Calculated properties

1. galena (lead monosulfide) in Fm-3m, starting from the halite prototype: r2SCAN+rVV10 longitudinal speed of sound in a polycrystal 3.721 km/s, transverse speed of sound in a polycrystal 2.091 km/s, elastic Debye temperature 233.1 K; vs measured: longitudinal speed of sound 4080 m/s (cubic, 298 K), transverse speed of sound 1910 m/s (NaCl type), Debye temperature 229 K (from elastic constants)
2. cubic strontium disilicide: PET-OMAD-S (machine-learned potential) longitudinal speed of sound in a polycrystal 5.335 km/s, transverse speed of sound in a polycrystal 2.976 km/s, elastic Debye temperature 348.0 K; vs measured: Debye temperature 380 K (polycrystal, from elastic constants, quoted from Hashimoto et al.)
3. cobalt metal (Co) in Fm-3m: EAM (force field) longitudinal speed of sound in a polycrystal 5.407 km/s, transverse speed of sound in a polycrystal 2.615 km/s, elastic Debye temperature 391.5 K; vs measured: Debye temperature 410 K (cubic); Co (P63/mmc): longitudinal speed of sound 5.73 km/s (298 K); Co (fcc + hcp): transverse speed of sound 2.98 km/s (polycrystal, cast, mixed 33% fcc and 67% hcp)
4. yttrium monoantimonide (YSb) in P6_3/mmc: PBEsol longitudinal speed of sound in a polycrystal 4.362 km/s, transverse speed of sound in a polycrystal 2.491 km/s, elastic Debye temperature 266.5 K
5. VNiSi in F-43m, on the lattice of TaNiSi: PET-OMat-S (machine-learned potential) longitudinal speed of sound in a polycrystal 5.883 km/s, transverse speed of sound in a polycrystal 3.409 km/s, elastic Debye temperature 455.8 K
6. Fe in Fm-3m: SevenNet-0 (machine-learned potential) longitudinal speed of sound in a polycrystal 3.527 km/s, transverse speed of sound in a polycrystal 2.491 km/s, elastic Debye temperature 365.4 K; vs measured: Fe (Im-3m): longitudinal speed of sound 5957 m/s (293 K, soft iron), transverse speed of sound 3.178 km/s (298 K, quasi-isotropic); Fe (α, Im-3m): Debye temperature 467 K (bulk)
7. B20 ruthenium monosilicide: SevenNet-l3i5 (machine-learned potential) longitudinal speed of sound in a polycrystal 5.027 km/s, transverse speed of sound in a polycrystal 2.687 km/s, elastic Debye temperature 376.2 K
8. ordered Si0.5Ge0.5 in P6_3/mmc: PBEsol longitudinal speed of sound in a polycrystal 5.048 km/s, transverse speed of sound in a polycrystal 2.461 km/s, elastic Debye temperature 315.2 K
9. GaSc3C in Pm-3m: PBEsol longitudinal speed of sound in a polycrystal 7.464 km/s, transverse speed of sound in a polycrystal 4.700 km/s, elastic Debye temperature 594.0 K
10. cubic hafnium(IV) oxide: SevenNet-0 (machine-learned potential) longitudinal speed of sound in a polycrystal 5.958 km/s, transverse speed of sound in a polycrystal 3.143 km/s, elastic Debye temperature 472.0 K; vs measured: HfO2 (P21/c): Debye temperature 484 K (polycrystal, from elastic constants, from sonic-resonance elastic moduli)
11. Mo3Ni in Pm-3m: EAM (force field) longitudinal speed of sound in a polycrystal 4.000 km/s, transverse speed of sound in a polycrystal 1.815 km/s, elastic Debye temperature 242.7 K
12. tantalum(III) nitride (TaN) in Fm-3m, fixed ZrN cell: PET-OMat-S (machine-learned potential) longitudinal speed of sound in a polycrystal 4.630 km/s, transverse speed of sound in a polycrystal 2.015 km/s, elastic Debye temperature 294.9 K